Calculated properties

SCAN predicts that SnCSi2O8 (space group C2) (-0.75% biaxial strain in the (001) plane) (remark: doubtful) has a direction-averaged hole mass m_h (harmonic mean) of 3.572 m₀. PBEsol gives HCoSe2 (space group Cmcm) a N(E) within ~0.2 eV of E_F of 0.379 states/eV per atom. PBEsol predicts that VNb3P4 (space group Pmm2) has a calculated bandgap energy of 0.0 eV. PW91 predicts that Sb2Se8I (space group I422) (remark: doubtful: it includes the strain energy of another functional's geometry) has an E_f of 0.0 eV atom⁻¹. PBEsol predicts that InGa5N6 (space group P3m1) ((0001) in-plane biaxial strain of -1.5%) has a CBM effective mass of 0.14 m₀. SevenNet-l3i5 (machine-learned potential) gives BAlAsBi (space group P3m1) a volume of 23 Å³ per atom. GFN1-xTB (tight binding) gives Mo2S3Se (space group P3m1) (uniaxially strained by -3% along [1-100]) (remark: doubtful: it relaxed to a cell whose proportions differ from the given one's by over 8%) a volume of 18 Å³ per atom. r²SCAN+D3(BJ) gives CdZnCl2Br2 (space group Cm) (+3% biaxial strain in the (100) plane) a CBM effective mass of 0.33 m₀. r2SCAN gives a two-dimensional crystal of W2Te3S (-1.5% in-plane biaxial strain) (remark: doubtful) an electron affinity of 3.8 eV. MACE-MPA-0 (machine-learned potential) predicts that In3PAs2 (space group Pmm2) ((001) in-plane biaxial strain of -1%) has an E_strain of 1.137 meV/atom and a direction-averaged in-plane stress σ_ip (positive for tension) of -0.640 GPa. LDA predicts that Fe3Co3Pt2 (space group Pmmm) (+2.25% uniaxial strain along [100]) has a N(E) within ~0.2 eV of E_F of 1.246 states/eV per atom, a spin polarization near the Fermi level of -24.64 % and a highest spin moment of any atom of 2.541 Bohr magnetons. LDA predicts that SnSSe (space group P-3m1) has a CBM effective mass of 0.30 m₀. PET-OMat-S+D3(BJ) (machine-learned potential) predicts that In2Ga4AlN7 (space group Imm2) (remark: without LO-TO splitting) has an ω_max(Γ) of 707 cm-1. PBEsol gives NbZr2O6 (space group P-3m1) ((0001) in-plane biaxial strain of +1.2%) an E_strain of 2.519 meV/atom and a direction-averaged in-plane stress σ_ip (positive for tension) of 3.145 GPa. PBEsol gives AgCuIn (space group Imm2) (pressurized to 3 GPa) a unit cell dimension a of 3.283 Å, a b lattice parameter of 3.285 Å, a cell length c of 8.902 Å, a ρ of 9.900 g/cc, a mean nearest-neighbour (NN) spacing of 2.706 Å and an average In-site bond length (14 nearest neighbors) of 2.948 Å. MACE-MPA-0 (machine-learned potential) gives In3GaSbAs3 (space group R3m) ((0001) in-plane biaxial strain of -1%) a volume of 29 Å³ per atom. vdW-DF-cx gives Mg3Zn4S3Se4 (space group Imm2) a direction-averaged hole mass m_h (harmonic mean) of 0.443 m₀. r2SCAN gives W2Ta (space group P-3m1) (on the lattice of W2Mo) a N(E) within ~0.2 eV of E_F of 0.397 states/eV per atom. PBEsol predicts that Ga7AlP8 (space group P-4m2) ((001) in-plane biaxial strain of +2.4%) has a volume of 21 Å³ per atom. LAK predicts that WMo2N3 (space group C2/m) (+6.75% shear strain between [001] and [010]) has a N(E) within ~0.4 eV of E_F of 0.443 states/eV per atom, an E_strain of 30.62 meV/atom and a τ of 14.28 GPa. PBEsol gives H2CdO2 (space group Cm) a volume of 10 Å³ per atom. Experiment gives it a volume of 9.85 Å³/atom (diffraction). GFN1-xTB (tight binding) gives In2Ga3AlN6 (space group P3m1) a volume of 14 Å³ per atom. PBE predicts that Pb4SnSe5 (space group I4/mmm) ((001) in-plane biaxial strain of -2%) has a unit cell dimension a of 4.289 Å, a cell length c of 31.07 Å, a ρ of 7.801 g/cc, a mean nearest-neighbour (NN) spacing of 3.033 Å, a shortest Pb nearest-neighbour distance of 3.033 Å and a maximum distance from Pb to its first-shell neighbors of 3.159 Å. EAM (force field) gives Fe3Co8Pd (space group P2/m) an isotropic shear modulus μ (Hill approximation) of 48.13 GPa and a Young's modulus E in the Hill approximation of 131.2 GPa.